monoclinic HfGeSi₂O₈ [P2₁, monoclinic] by r²SCAN -> conduction-band effective mass 0.62 m_0
monoclinic Hf₅C₃N₂ [C2/m, monoclinic], O_{C} center (site 1 of 2), substituted fraction x = 1/9 by r²SCAN -> mean density of states in a window of roughly ±0.4 eV centred on EF 0.213 states/eV per atom
monoclinic SnPtS₂Se₂ [P2/m, monoclinic], 2D sheet, 2-layer stack by DFT-LDA -> conduction-band effective mass 1.28 m_0
monoclinic Zn₅Se₂Te₃ [Cm, monoclinic], Ga_{Zn} center (site 1 of 5), substituted fraction x = 1/15 by GGA-PBE -> unit cell dimension a 7.394 Å, lattice parameter b 4.268 Å, length of lattice vector c 17.50 Å, average of the 4 shortest interatomic distances from the doping site 2.725 Å, volume change per atom 1.404 %
Mo6C5 [C2/m], B substituting for C (site 2 of 3), 1 in 15 by r²SCAN -> unit cell dimension a 5.372 Å, lattice parameter b 9.369 Å, length of lattice vector c 5.312 Å, average of the 6 shortest interatomic distances from the doping site 2.200 Å, volume change per atom 0.545 %
rock-salt NaBr [Fm-3m], (001) surface, 15.1 Å film by r²SCAN -> E_vac − E_CBM 1.77 eV [lab value: NaBr (Fm-3m): electron affinity = 0.4 eV (experimental parameter quoted from the review by Poole et al.)]
hexagonal Pt₆GeGaSi [P-6, hexagonal] by optB88-vdW -> E_form -0.39 eV atom⁻¹
hexagonal Tl₂VCS [P-6m2, hexagonal] by r²SCAN+rVV10 (remark: doubtful) -> maximum local spin moment 1.237 μ_B
rhombohedral Li₂HfWO₆ [R3, rhombohedral] by GGA-PBE -> unit cell dimension a 5.211 Å, length of lattice vector c 13.96 Å
tetragonal InGaTe₅ [I-4, tetragonal], (100) slab, 7.9 Å thick layer by HSE06@PBE -> calculated minimum direct band gap 1.884 eV
monoclinic Sb₂SeTe₂ [Pm, monoclinic], 2D sheet, 3-layer stack by HSE06@PBE -> calculated minimum direct band gap 0.423 eV [lab value: bulk Sb2SeTe2 (alloy, R-3m): band gap = 0.24 eV (300 K, infrared transmission)]
trigonal Ga₂TeSe [P-3m1, trigonal] by PET-OMAD-S+D3(BJ) (machine-learned potential) (remark: without LO-TO splitting) -> highest Γ-point phonon frequency 294 1/cm
AgCuIn4 [I422], Li substituting for Ag, 1 in 4 by GGA-PBEsol -> ΔE_sub -0.41 eV
rhombohedral NaBiSSe [R3m, rhombohedral], (11-20) slab, 6.1 Å thick layer by HSE06@PBE -> calculated Eg 1.27 eV
ullmannite-type PdSbS, Sn_{Sb} center, substituted fraction x = 1/8 by GGA-PBE -> mean density of states in a window of roughly ±0.4 eV centred on EF 0.402 states/eV per atom
rhombohedral SnGeSe₂ [R3m, rhombohedral], (11-20) slab, 4.1 Å thick layer by optB88-vdW -> E_vac − E_CBM 3.99 eV
trigonal SnPt₂Se₆ [P-3m1, trigonal], neutral Oᵢ center, periodic cell with 36 atoms by r²SCAN+D3(BJ) -> mean density of states in a window of roughly ±0.4 eV centred on EF 0.105 states/eV per atom
YAl3N4 [Pmmm] by HSEsol -> calculated Eg 2.73 eV
HfZrO4 [Pmmn], (100) surface, 5.4 Å film by GGA-PBEsol -> E_vac − E_CBM 2.17 eV
vacancy-ordered double perovskite cesium hexaiodostannate(IV), (111) slab, 6.7 Å thick layer by GGA-PBE (remark: doubtful: it includes the strain energy of another functional's geometry) -> E_surf 0.04 J/m²
monoclinic copper germanium sulphide, (010) slab, 17.0 Å thick layer by GGA-PBE -> E_vac − E_CBM 4.72 eV
sidorenkite (Na₃MnCPO₇) by GGA-PBEsol -> conduction-band effective mass 0.53 m_0
SnPt3S2Se6 [P3m1] by r²SCAN+D3(BJ) -> unit cell dimension a 3.708 Å, length of lattice vector c 21.79 Å
rhombohedral CdPbSSe [R3m, rhombohedral], (11-20) slab, 8.1 Å thick layer by GGA-PBEsol -> calculated minimum direct band gap 1.605 eV